First-principles data

1. Bi2InGaO6 (P-6m2): GGA-PBE average electron effective mass 0.37 m₀
2. MoSeTe (P-6m2): LDA (VWN) (remark: doubtful) average electron effective mass 0.46 m₀
3. paraelectric SbSI, +1.2% strain applied along the [010] axis: rev-vdW-DF2 average electron effective mass 0.33 m₀
4. Ge3Sn3N8 (Pm): GGA-PBE average electron effective mass 0.14 m₀
5. Li2VNbO6 (R3): GGA-PBE (remark: doubtful) average electron effective mass 2.01 m₀
6. GeSi7C8 (P3m1), -1.5% strain applied along the [0001] axis: GFN1-xTB (tight binding) average electron effective mass 0.60 m₀
7. Zr8O13 (R-3): AM05 (remark: doubtful) average electron effective mass 0.74 m₀
8. gamma-CuBr, (111) plane strained biaxially by +1%: GGA-PBE average electron effective mass 0.12 m₀ [observed: unstrained CuBr (F-43m): electron mass = 0.21 m_e (quoted handbook value)]
9. Ba2SrTi3O9 (Amm2), (001) plane strained biaxially by +0.8%: GGA-PBEsol average electron effective mass 0.66 m₀
10. CaH12O6Br2 (P321): GGA-PBE average electron effective mass 0.41 m₀
11. Sb2SSeTe (R3m), (0001) plane strained biaxially by +0.75%: PBE+D3(BJ) average electron effective mass 0.24 m₀
12. Pb3Ta2O8 (C2): r²SCAN average electron effective mass 0.80 m₀
13. vacancy-ordered double perovskite Rb2SnCl6 (Fm-3m), +3% axial strain along [110] at fixed cross-section: r²SCAN average electron effective mass 0.55 m₀
14. ZrSi2O6 (C222), at 4.5 GPa: GGA-PBEsol average electron effective mass 0.58 m₀
15. WSeTe, 2D sheet: GGA-PBE (remark: doubtful) average electron effective mass 0.52 m₀
16. PbCaTi2O6 (I-42m): r²SCAN (remark: doubtful) average electron effective mass 0.89 m₀
17. Zn4S3Te (Cm): revPBE average electron effective mass 0.15 m₀
18. GeSi4C5 (I-4): AM05 (remark: doubtful) average electron effective mass 0.30 m₀
19. CuGaW2O8 (P2): RPBE (remark: doubtful) average electron effective mass 1.73 m₀
20. HfTiZr2O8 (I-42m), (100) plane strained biaxially by +2%: GGA-PBEsol average electron effective mass 2.92 m₀
21. Sr2ZrPbO6 (P4/mmm): GGA-PBEsol average electron effective mass 0.31 m₀
22. GeSi3 (Cm), -2% strain applied along the [001] axis: RPBE average electron effective mass 0.27 m₀
23. PbZn5S3Se3 (P3m1), cell parameters taken from CdZn5S3Se3: GGA-PBE average electron effective mass 0.83 m₀
24. CdZnGa4O8 (F-43m), (110) plane strained biaxially by -1.2%: GGA-PBEsol average electron effective mass 0.22 m₀
25. AlBN2 (Cm), (001) plane strained biaxially by -1%: PW91 average electron effective mass 0.76 m₀
26. HfSiC2 (P3m1): LDA average electron effective mass 0.60 m₀
27. anatase TiO2, (100) plane strained biaxially by +3%: r²SCAN average electron effective mass 0.68 m₀ [observed: unstrained TiO2 (anatase, I41/amd): electron mass = 1 m_e (single crystal)]
28. ScZnAlO4 (R3m), (0001) plane strained biaxially by -0.75%: LDA average electron effective mass 0.42 m₀
29. HfZrNi2Sn2 (R3m), +2% strain applied along the [0001] axis: LDA average electron effective mass 0.52 m₀
30. OsSbSe (P21/c), +1.6% biaxial strain in the (001) plane: GGA-PBEsol (remark: doubtful) average electron effective mass 0.60 m₀
31. SrCaGa2H2F8 (I4/mmm): GGA-PBEsol (remark: doubtful) average electron effective mass 3.17 m₀
32. α-LiAlO2 (R-3m), at a pressure of 3 GPa: PBE+D3 average electron effective mass 0.52 m₀